Formula & Symmetry & System & Method & Result & measured \\
\hline
Sr$_2$SiO$_4$ & I4/mmm & - & r2SCAN+rVV10 & density 5.34 g/cm³; energy above competing phases 210 meV/atom; cohesive energy 6.02 eV/atom & Sr2SiO4 (orthorhombic, Pnma): density 4.506 g/cm³ \\
AlKS$_2$ & I$\bar{4}$2d & - & HSEsol & net moment 0.00 μB per atom & - \\
H$_3$Cl$_3$O$_2$ & Cm & - & rev-vdW-DF2 & volume 17.2 Å³ per atom & - \\
LiGaO2 & I-42d & - & PBEsol, at 300 K with vibrations & volume at 300 K with vibrations by PBEsol 10.95 Å³ per atom & LiGaO2 (Pna21): volume 10.75 Å³/atom (diffraction) \\
VO$_2$ & Pbcn & double counting: fixed, kelvin: 600 & PBEsol+DMFT at 600 K with a fixed double counting & magnetic ions' share of the states at the poorer edge of the gap by DMFT, taken as 0 if there is no gap or a wide band sets it 0.0 % & - \\
TaAg$_3$S$_4$ & P$\bar{4}$3m & - & DFT (r2SCAN) & density 4.67 g/cm³; energy above competing phases -25 meV/atom; cohesive energy 4.12 eV/atom & - \\
Tc$_2$ZrSi & Pnma & no spin & DFT (r2SCAN) & energy of formation -0.59 eV per atom & - \\
Ca$_2$SeBr$_2$ & P$\bar{3}$m1 & - & r2SCAN+rVV10 & energy of formation -2.31 eV per atom & - \\
K3MgCo2F9 & P4/mmm & - & r2SCAN+U & largest atomic moment 2.62 μB; magnetisation 0.00 T; lead of parallel spins over the best other order -44 meV per magnetic atom & - \\
Bi$_2$PbO$_4$ & Cmcm & - & hybrid DFT (HSE06) & calculated band gap 2.04 eV & - \\
CoLi$_2$SiO$_4$ & I$\bar{4}$2m & - & hybrid DFT (HSE06) & band gap by HSE06 4.59 eV & - \\
Fe2CoSi & P4/nmm & - & DFT (r2SCAN) & net moment 1.43 μB per atom & Fe2CoSi (F-43m): saturation moment per atom 1.22 μB (polycrystal, 5 K, SQUID magnetometry at 5 T) \\